First-principles data

At the PET-OMat-S+D3(BJ) (machine-learned potential) level, Ga4Se3S (P3m1) (-1% biaxial strain in the (0001) plane) shows a volume of 23.3 Å³ per atom.
At the SevenNet-l3i5 (machine-learned potential) level, Ag<sub>3</sub>W (I4/mmm, No. 139) shows a volume of 17.4 Å³ per atom.
According to PBE+D3(BJ), face-centered cubic elemental cadmium has a volume of 21.4 Å³ per atom. Experimentally, Cd (P63/mmc) has a volume of 21.59 Å³/atom (diffraction).
According to PET-OMat-S (machine-learned potential), B2 FeCo (Pm-3m, No. 221) (+1% strain applied along the [111] axis) has a volume of 11.5 Å³ per atom. When unstrained FeCo (Pm-3m) is measured, the volume is 11.66 Å³/atom (diffraction).
According to DFT (PBEsol), monoclinic wolframite scandium orthoniobate has a volume of 11.5 Å³ per atom.
At the DFT (r2SCAN) level, body-centered cubic lanthanum metal shows a volume of 38.3 Å³ per atom. Experimentally, La (Fm-3m) has a volume of 37.13 Å³/atom (diffraction).
At the DFT (PBE) level, NaScF4 (R-3m) shows a volume of 12.7 Å³ per atom. Experimentally, NaScF4 (P31) has a volume of 12.50 Å³/atom (293 K, diffraction).
According to DFT (PBE), Ga<sub>5</sub>PAs<sub>4</sub> (R3m, No. 160) (+0.5% (0001) biaxial strain) has a volume of 23.3 Å³ per atom.
According to MACE-MPA-0 (machine-learned potential), Ti3Nb3C2N4 (P3m1) has a volume of 10.4 Å³ per atom.
At the DFT (PBEsol) level, NbYLi<sub>4</sub>N<sub>4</sub> (P2/m, No. 10) shows a volume of 10.1 Å³ per atom.
According to DFT (PBEsol), Al2PAs (R3m) (-0.5% uniaxial strain along [0001]) has a volume of 21.6 Å³ per atom.
According to DFT (PBE), SnSrS<sub>3</sub> (Amm2, No. 38) (at a pressure of 4.5 GPa) has a volume of 23.7 Å³ per atom.